carbon [Fd$\bar{3}$m], (001)-plane biaxial strain: -1%
functional: PET-OMat-S (machine-learned potential)
energy difference ΔE with respect to the unstrained lattice: 4.169 meV/atom
average in-plane stress (tensile positive): -11.66 GPa

EuAl$_{2}$Si$_{2}$ (europium aluminum silicide) [P$\bar{3}$m1]
functional: r²SCAN+rVV10
net magnetic moment μ: 1.4 Bohr magnetons per atom
measured: saturation moment per atom = 1.4 μB (single crystal, in a saturating field, 2 K, SQUID magnetisation)

CuInSn intermetallic [I4mm]
functional: r²SCAN+D3(BJ)
remark: doubtful: it includes the strain energy of another functional's geometry
heat of formation: 0.2 eV atom⁻¹

layered LiCoO2 [R-3m]
functional: revPBE
V/N: 8 Å^3/atom
measured: volume = 8.06 Å³/atom (diffraction)

γ-trisilicon tetranitride
functional: PBEsol
remark: doubtful
hole effective mass (harmonic mean over directions): 0.759 m_e

HgPbBi$_{2}$ intermetallic [P3m1]
functional: PBEsol
V/N: 39 Å^3/atom

In$_{3}$Al$_{3}$P$_{2}$As$_{4}$ [Cm], (010)-plane biaxial strain: +1.6%
functional: PBEsol
distance from As to its farthest first-shell neighbor: 2.652 Å
strain perpendicular to the (010) plane: -1.014 %

ScAlAs$_{2}$ (scandium aluminum arsenide) [P4/mmm]
functional: SevenNet-l3i5 (machine-learned potential)
remark: without LO-TO splitting
highest Γ-point phonon frequency: 241 cm^-1

ScLaBiAlO$_{6}$ [R3]
functional: PBE
calculated energy band gap: 3.0 eV

KCdSb (potassium cadmium antimonide) [P4/nmm], uniaxial strain ε = +0.75% along [110]
functional: r2SCAN
remark: doubtful
lowest optical phonon frequency at Γ (imaginary shown as negative): 25.18 cm^-1

LiCdO$_{2}$ (lithium cadmium oxide) [R$\bar{3}$m]
functional: SevenNet-l3i5 (machine-learned potential)
Voigt–Reuss–Hill shear modulus: 23.55 GPa
modulus of elasticity (Hill average): 63.85 GPa
single-crystal elastic constant C11: 129.8 GPa
single-crystal elastic constant C12: 64.59 GPa
single-crystal elastic constant C13: 49.55 GPa
single-crystal elastic constant C33: 92.05 GPa

Al$_{3}$V$_{3}$N$_{8}$ (aluminum vanadium nitride) [R$\bar{3}$m]
functional: HSE06
calculated energy band gap: 1.2 eV

Fe2Co4InGe [R-3m]
functional: SevenNet-0 (machine-learned potential)
heat of formation: -0.1 eV atom⁻¹

TaW$_{2}$CuAl$_{7}$ intermetallic [Cm]
functional: PET-OMAD-S (machine-learned potential)
remark: without LO-TO splitting
highest Γ-point phonon frequency: 383 cm^-1

LuAgPF [R3m]
functional: PET-MAD-S 1.6+D3(BJ) (machine-learned potential)
single-crystal elastic constant C44: 45.18 GPa
Poisson's ratio (Voigt–Reuss–Hill average): 0.317

Cr$_{3}$MnSe$_{4}$ (chromium manganese selenide) [P2/m]
functional: PBEsol
remark: not the ground state
nearest-neighbor distance averaged over all atoms: 2.573 Å
b-axis length: 3.702 Å
unit-cell parameter c: 6.417 Å
∠(a, c) of the conventional cell: 90.05 degrees
avg. NN distance at the Se site (6 neighbors): 2.588 Å

Ge4Se3Te [Pm], -2.4% biaxial strain in the (001) plane
functional: rev-vdW-DF2
V/N: 24 Å^3/atom

BaSrZr$_{2}$O$_{6}$ (barium strontium zirconium oxide) [Pmm2], (001)-plane biaxial strain: -0.75%
functional: LAK
average electron effective mass: 0.55 m_e

SiGe$_{2}$C [P$\bar{6}$m2]
functional: PET-OMAD-S (machine-learned potential)
heat of formation: 0.2 eV atom⁻¹

In [I4/mmm]
functional: r2SCAN
single-crystal elastic constant C44: 8.27 GPa
measured: C44 = 6.46 GPa (single crystal)

TaCrN$_{2}$ (tantalum chromium nitride) [P$\bar{6}$m2], cell parameters taken from TaVN$_{2}$
functional: PBE
mean density of states in a window of roughly ±0.2 eV centred on E$_{F}$: 0.630 states/eV per atom
mean carrier speed at the Fermi energy: 1.885 10⁵ m/s
spin polarisation in the vicinity of the Fermi level: 74.80 %
largest on-site spin moment: 0.845 μ_B

ordered Ge$_{0.5}$Si$_{0.5}$N [P$\bar{6}$m2]
functional: optB88-vdW
mean density of states in a window of roughly ±0.2 eV centred on E$_{F}$: 0.473 states/eV per atom
mean carrier speed at the Fermi energy: 4.879 10⁵ m/s

Y2Sc2InN5 [R3m], -4.5% biaxial strain in the (11-20) plane
functional: LDA
calculated energy band gap: 0.4 eV

Li2TaSbO6 [R3]
functional: PBEsol
V/N: 10 Å^3/atom